Calculated properties

[MS-PBEl] BrFr6IO2 in P-6m2, No. 187: volume per atom = 46.2 Å^3/atom
[EAM (force field)] Ni2Ta3 in I4/mmm, No. 139: volume per atom = 15.1 Å^3/atom
[PET-OMAD-S (machine-learned potential)] Ba2ScSbO6 in Fm-3m, +1.5% biaxial strain in the (001) plane: volume per atom = 14.1 Å^3/atom
[DFT-PBEsol] AgLiMgO2 in C2/m, No. 12: volume per atom = 10.9 Å^3/atom
[PET-MAD-S 1.6 (machine-learned potential)] Cu2ZnGeTe4 in I-42m: volume per atom = 27.3 Å^3/atom
[BLYP] GeSi4 in I-4m2, No. 119: volume per atom = 22.0 Å^3/atom
[r2SCAN+rVV10] AgO4VZn in I-4, No. 82: volume per atom = 15.0 Å^3/atom
[DFT-PBEsol] PdSc2Zn in Fm-3m, No. 225: volume per atom = 17.7 Å^3/atom
[SevenNet-l3i5 (machine-learned potential)] AlHfZr2 in P4/mmm, No. 123: volume per atom = 20.9 Å^3/atom
[DFT-r2SCAN] wurtzite magnesium sulfide in P6_3mc, No. 186: volume per atom = 22.6 Å^3/atom [measured: MgS (Fm-3m): volume 17.61 Å³/atom (diffraction)]
[CHGNet 0.3.0 (machine-learned potential)] AlCaGa3O7 in P1, No. 1, uniaxial strain ∥ [010]: +2%: volume per atom = 13.8 Å^3/atom
[PET-OMAD-S (machine-learned potential)] Li2InBS4 in I-4: volume per atom = 18.5 Å^3/atom
[DFT-PBEsol] Ca2LaO6Ta in R-3, No. 148: volume per atom = 14.2 Å^3/atom
[HSE12] Ba2CuAl2 in R-3m: volume per atom = 34.1 Å^3/atom
[DFT-PBEsol] GeO4Sn in I-4m2, No. 119, -2.4% biaxial strain parallel to (001): volume per atom = 11.9 Å^3/atom
[DFT-r2SCAN] Hf5Sc in P-62m, No. 189: volume per atom = 22.5 Å^3/atom
[PBEsol+U] CGaGd3 in Pm-3m, No. 221: volume per atom = 23.1 Å^3/atom
[DFT-HSE06] MgTiN2 in R-3m, at 4.5 GPa: volume per atom = 9.5 Å^3/atom
[WC] GeLa3Te2 in P-3m1, No. 164: volume per atom = 32.1 Å^3/atom
[rev-vdW-DF2] Pt6SnPb5 in R32, -1.5% biaxial strain in the (0001) plane: volume per atom = 22.4 Å^3/atom
[DFT-r2SCAN] AgAl3Co2 in P4/mmm, No. 123: volume per atom = 12.9 Å^3/atom
[PET-MAD-S 1.6 (machine-learned potential)] InLa6Tl3 in Pmm2, No. 25: volume per atom = 32.0 Å^3/atom
[PET-OMat-S (machine-learned potential)] RhSi2Ta2 in P4/mbm, No. 127 (remark: doubtful: it relaxed to a cell whose proportions differ from the given one's by over 8%): volume per atom = 15.2 Å^3/atom
[r2SCAN+D3(BJ)-ATM] Sc2Se in P6_3mc, No. 186: volume per atom = 22.3 Å^3/atom
[DFT-PBEsol] AgAlS2 (silver aluminum sulfide) in Pna2_1, No. 33: volume per atom = 20.7 Å^3/atom [measured: AgAlS2 (P3m1): volume 18.14 Å³/atom (diffraction)]
[DFT-r2SCAN] InPdPt in C2/m, No. 12: volume per atom = 16.6 Å^3/atom
[DFT (LDA)] rock salt mercuric oxide in Fm-3m, No. 225: volume per atom = 13.6 Å^3/atom [measured: HgO (Imm2): volume 16.13 Å³/atom (diffraction)]
[DFT-PBEsol] GaAlN2 in Pmmn, at 2 GPa: volume per atom = 8.8 Å^3/atom
[r2SCAN+D3(BJ)] Ga4SSe3 in Cm, No. 8: volume per atom = 23.8 Å^3/atom
[MS-PBEl] TaWGe2Si2 in Cmmm: volume per atom = 14.7 Å^3/atom
[r2SCAN-L] NiRu5 in P-6m2, No. 187: volume per atom = 13.4 Å^3/atom
[DFT-r2SCAN] MoRh6Si in P4/mmm, No. 123: volume per atom = 13.7 Å^3/atom